Computed values

As measured, KCl (Fm-3m) has an electron affinity of 0.6 eV (published photoelectric threshold minus luminescence-excitation gap).
Q: What does PBE+D4 give for the B2 potassium chloride(110) surface (Pm-3m) (film 16.3 angstroms in thickness)?
A: The EA is 1.31 eV.

Q: What does GGA-PBEsol give for a free-standing 2D crystal of bismuth bromide (BiBr3)?
A: The EA is 4.21 eV.

Task: estimate the GGA-PBE result for the (10-11) surface of lithium orthotellurate (Li6TeO6) (R-3) (film 15.0 angstroms in thickness).
Answer: EA 2.24 eV

In experiments on AlN (phase not stated), the electron affinity is 1.9 eV (clean surface, approximate).
Q: What does GGA-PBE give for the (110) surface of AlN (F-43m) (10.8 Å film)?
A: The EA is 2.87 eV.

In experiments on Al2O3 (amorphous), the electron affinity is 3 eV.
Q: What does GGA-PBE give for the (001) surface of theta-Al2O3 (C2/m) (11.0 Å film)?
A: The EA is 3.81 eV.

Measurements on NaBr (Fm-3m) find an electron affinity of 0.4 eV (experimental parameter quoted from the review by Poole et al.).
Task: estimate the r2SCAN meta-GGA result for the rock-salt sodium bromide(001) surface (film 15.1 angstroms in thickness).
Answer: EA 1.77 eV

Q: What does GGA-PBEsol give for a free-standing 2D crystal of HfSSe (P2/m) (1 monolayer)?
A: The EA is 5.24 eV.

Q: What does PBE+D3 give for a free-standing 2D crystal of AuAlSe2 (Pmn21) (1 monolayer) (remark: doubtful)?
A: The EA is 4.46 eV.